1. Br6GaSnY (space group P4_2nm): r²SCAN+rVV10 cell volume per atom 34.8 A^3/atom
2. Ba3Cu2RuO9 (space group P-3m1): r²SCAN cell volume per atom 12.7 A^3/atom
3. AgBa2O6Ta (space group Fm-3m): r²SCAN cell volume per atom 14.2 A^3/atom
4. MnS5Zn4 (space group Cm): r²SCAN cell volume per atom 19.9 A^3/atom
5. Br6Cs2CuSb (space group Fm-3m): r²SCAN+rVV10 cell volume per atom 32.0 A^3/atom
6. Al8ScZr3 (space group R3m): r²SCAN cell volume per atom 17.7 A^3/atom
7. CdLiPS4 (space group I-4): r²SCAN cell volume per atom 23.6 A^3/atom
8. C20H15OPS2 (space group P-1): r²SCAN+rVV10 cell volume per atom 10.4 A^3/atom
9. Nb2NiRh (space group P4/mmm): r²SCAN cell volume per atom 14.8 A^3/atom
10. Ac2CeNiO6 (space group C2/m): r²SCAN+U cell volume per atom 14.8 A^3/atom
11. Ga2TiZr2 (space group P4/mbm): r²SCAN cell volume per atom 19.0 A^3/atom
12. C22H32N8O10PtS4 (space group P-1): r²SCAN+rVV10 cell volume per atom 9.6 A^3/atom
13. MnAu6Ga (space group C2/m): r²SCAN cell volume per atom 17.2 A^3/atom
14. C11H10Cl4N2Pd (space group P-1): r²SCAN+rVV10 cell volume per atom 11.9 A^3/atom
15. PS4SnTl (space group Pna2_1): r²SCAN+rVV10 cell volume per atom 24.6 A^3/atom
16. Ni2CoTe2 (space group Ibam): r²SCAN cell volume per atom 16.2 A^3/atom
17. CsLiSe2Tl2 (space group Pmc2_1): r²SCAN+rVV10 cell volume per atom 31.5 A^3/atom
18. BrCl3Cs2Sr (space group Immm): r²SCAN+rVV10 cell volume per atom 40.5 A^3/atom
19. SZr2 (space group P-3m1): r²SCAN cell volume per atom 20.3 A^3/atom
20. CaZnSbH (space group P3m1): r²SCAN cell volume per atom 19.6 A^3/atom
21. C6H10N8O5 (space group P-1): r²SCAN+rVV10 cell volume per atom 8.6 A^3/atom [observed: volume = 8.95 Å³/atom (150 K, diffraction)]
22. BCl2Zr2 (space group R-3m): r²SCAN+rVV10 cell volume per atom 19.2 A^3/atom
23. Al9Cu3Mg (space group C2/m): r²SCAN cell volume per atom 15.4 A^3/atom
24. Ti4WRu5 (space group P4/mmm): r²SCAN cell volume per atom 14.4 A^3/atom
25. CmAsO3 (space group P2_1/m): r²SCAN cell volume per atom 13.4 A^3/atom
26. CuPtSe4 (space group C2/m): r²SCAN+rVV10 cell volume per atom 19.3 A^3/atom
27. MnNb2Ni9 (space group P4/mmm): r²SCAN cell volume per atom 11.8 A^3/atom
28. BaF8PbSr2 (space group I4/mmm): r²SCAN cell volume per atom 17.3 A^3/atom
29. CsTlBeF4 (space group P21/m): r²SCAN cell volume per atom 18.2 A^3/atom
30. CoGe2IrMn2Ti2 (space group P-4m2): r²SCAN cell volume per atom 12.7 A^3/atom
31. AsBi5Sr8 (space group I-4): r²SCAN+rVV10 cell volume per atom 35.6 A^3/atom
32. Mg16RhAl12 (space group R3m): r²SCAN cell volume per atom 19.2 A^3/atom